## GaSiAsSe (C2/m)
vdW-DF3-opt2 results
E_form: -0.30 eV per atom

## NaHoF₄ (sodium holmium tetrafluoride) (P4/nbm)
r²SCAN0 results
density: 5.72 g cm⁻³
E_hull (compound itself excluded from the hull): 21 meV/atom

## Cu₅S₂Cl₃ (Cm)
r²SCAN results
shear modulus μ: 14 GPa
Young's modulus E: 40 GPa

## Y₂InH (P4/nmm)
r²SCAN results
volume per atom: 22.0 A^3/atom

## Sc2MgB6 (R-3m)
r²SCAN results
E_form: -0.64 eV per atom

## Ge2SiAs (R-3m)
r²SCAN+D4 results
volume per atom: 22.4 A^3/atom

## OsMo₂Te₄ (P-1), temperature: 300
Boltzmann equation in r²SCAN+rVV10 results
average lattice thermal conductivity at 300 K from the Boltzmann transport equation with r2SCAN: 7.48 W/mK
300 K lattice thermal conductivity (LTC) in the lowest-κ direction from r2SCAN Boltzmann transport calculations: 7.02 W/mK
ratio of maximum to minimum directional lattice thermal conductivity at 300 K from the Boltzmann transport equation with the r2SCAN functional: 1.12
mean relative phonon linewidth at 300 K (BTE, r2SCAN): 0.63 %
r2SCAN BTE coherent share of κ_lat at 300 K: 0.62 %

## SrGa4ThN6 (Cm)
PBEsol results
shear modulus μ: 53 GPa
Young's modulus E: 141 GPa

## RbAgHgTe₂ (111) surface (Pnma)
r²SCAN+rVV10 results
E_surf: 0.37 J/m^2

## rutile vanadium(IV) oxide
SCAN results
volume per atom: 9.8 A^3/atom
expt.: volume = 9.77 Å³/atom (diffraction)

## Zn8Si18O41(BO3)2 (C2), compare: mixture
RPBE results
volume calculated with the RPBE functional: 15.13 A^3/atom
RPBE formation energy: -2.323 eV per atom

## ScZr2N3 (P-3m1)
PBEsol with the coupling to phonons results
linear specific heat coefficient: 5.79 mJ/(mol K²)

## Mg2AuAlO4 (P2/m)
r²SCAN+rVV10 results
total magnetic moment per atom: 0.00 μB per atom

## δ-NiIn (Pm-3m)
r²SCAN results
total magnetic moment per atom: 0.00 μB per atom

## Ti₂Pt₁₅Sn₃ (R-3m)
PBEsol results
Allen–Dynes logarithmic average frequency: 9.2 meV
twice the first moment of the Eliashberg function α²F(ω): 26 meV²

## TaZn₂Al (P4/mmm), spin-orbit: if heavy
the bands' velocities (r²SCAN, with PBEsol's spin-orbit correction) results
plasma frequency (r2SCAN, with any SOC correction): 5.17 eV